{"compound": "LaTcSi", "space_group": "P2_13", "method": "r2SCAN", "volume per atom [Å³ per atom]": 22.0}
{"compound": "Sr4PNI2", "space_group": "P2/m", "method": "r²SCAN+rVV10", "volume per atom [Å³ per atom]": 30.4}
{"compound": "PbSnO3 (lead metastannate)", "space_group": "Imma", "method": "r2SCAN", "volume per atom [Å³ per atom]": 13.5, "experiment": "PbSnO3 (Fd-3m): volume 15.39 Å³/atom (diffraction)"}
{"compound": "In(OH)3 (indium hydroxide)", "space_group": "R3c", "method": "r2SCAN", "volume per atom [Å³ per atom]": 9.3}
{"compound": "NaLuTiO4", "space_group": "Pnma", "method": "r2SCAN", "volume per atom [Å³ per atom]": 13.7}
{"compound": "CsCd", "space_group": "R-3m", "method": "r²SCAN+rVV10", "volume per atom [Å³ per atom]": 56.1}
{"compound": "K2TiS3", "space_group": "C2/c", "method": "r²SCAN+rVV10", "volume per atom [Å³ per atom]": 25.9}
{"compound": "K6CuBiO2", "space_group": "C2/m", "method": "r²SCAN+rVV10", "volume per atom [Å³ per atom]": 28.0}
{"compound": "Ce2SnS5", "space_group": "Pbam", "method": "r2SCAN", "volume per atom [Å³ per atom]": 22.2}
{"compound": "CsCl-type TaMo", "method": "r²SCAN+rVV10", "volume per atom [Å³ per atom]": 16.5}
{"compound": "CoIrGa2", "space_group": "Fm-3m", "method": "r2SCAN", "volume per atom [Å³ per atom]": 13.0}
{"compound": "SrCaBe4As4", "space_group": "P-3m1", "method": "r²SCAN+rVV10", "volume per atom [Å³ per atom]": 18.2}
{"compound": "RhPdAs", "space_group": "Pnma", "method": "r²SCAN+rVV10", "volume per atom [Å³ per atom]": 14.9}
{"compound": "CoIrZnGa", "space_group": "F-43m", "method": "r2SCAN", "volume per atom [Å³ per atom]": 12.7}
{"compound": "CsCeTe4", "space_group": "P4/nbm", "method": "r²SCAN+rVV10", "volume per atom [Å³ per atom]": 38.5}
{"compound": "RuIr2Zn", "space_group": "I-4m2", "method": "r2SCAN", "volume per atom [Å³ per atom]": 13.8}